First-principles data

We ran PBE+D3(BJ) on CuAsBr4 (space group C2/m) (at 1 GPa) (remark: without LO-TO splitting) and found that its highest zone-center phonon is 225 cm⁻¹.
When ordered Hf0.25Zr0.75N (space group P-3m1) (P-3m1 order with 25% unlike pairs) is calculated with RPBE, the density of states within about 0.4 eV of the Fermi level is 0.279 states/eV per atom and the energy relative to the P-6m2 order is 0.015 meV/atom.
We ran AM05 on Cd2C (space group Fm-3m) and found that its density of states within about 0.2 eV of the Fermi level is 0.121 states/eV per atom.
When hcp ruthenium (-3.6% biaxial strain in the (11-20) plane, other dimensions held) is calculated with GFN1-xTB (tight binding) (remark: without LO-TO splitting), the highest zone-center phonon is 297 cm⁻¹.
We ran WC on tetragonal barium peroxide (+1% uniaxial strain along [100]) and found that its computed band gap is 2.0 eV.
As measured, Ge (Fd-3m) at ambient pressure has a volume of 22.64 Å³/atom (298 K, diffraction). When diamond-cubic germanium (space group Fd-3m) (at 8 GPa) is calculated with DFT (PBE), the volume is 22 Å³ per atom.
We ran DFT (PBEsol) on LaAl3C3 (space group P63/mmc) (-2.4% biaxial strain in the (0001) plane) and found that its density of states within about 0.4 eV of the Fermi level is 0.218 states/eV per atom and its mean in-plane stress, positive in tension is -8.863 GPa.
Experiment gives AlGa2N3 (alloy, P63mc) a band gap of 4.09 eV (film, photoluminescence peak). When AlGa2N3 (space group Cmc21) (+2.4% uniaxial strain along [010]) is calculated with DFT (PBE), the computed smallest direct gap is 2.552 eV.
We ran PBE+D3(BJ) on AgO4I (space group I-42m) (+2% biaxial strain in the (001) plane, other dimensions held) and found that its lowest optical phonon at the zone centre (negative if imaginary) is 69.48 cm⁻¹.
We ran DFT (PBE) on SrFe2HfO6 (space group R3) and found that its volume is 12 Å³ per atom.
We ran DFT (PBE) on RbKBrI (space group P4/mmm) and found that its electron effective mass is 0.37 electron masses.
When ZnSiO3 (space group Cm) (-2% biaxial strain in the (001) plane) is calculated with PBE+D4, the computed band gap is 1.1 eV.
When Al3AsSb2 (space group Imm2) (on the lattice of Ga3AsSb2) is calculated with DFT (PBE) (remark: without LO-TO splitting), the highest zone-center phonon is 333 cm⁻¹.
We ran DFT (PBEsol) on Zn3InAlO6 (space group R3m) (-1% uniaxial strain along [0001]) and found that its lowest optical phonon at the zone centre (negative if imaginary) is 53.34 cm⁻¹.
In experiments on Fe3Si (Fm-3m), the formation enthalpy is -93.8 kJ/mol (298 K). We ran LAK on Fe3Si (space group Pm-3m) (remark: doubtful) and found that its formation energy is -0.1 eV per atom.
We ran PW91 on Na3Li3CdBr8 (space group C2/m) (-1.5% biaxial strain in the (100) plane) (remark: doubtful) and found that its hole mass (harmonic mean over directions) is 1.579 m_e.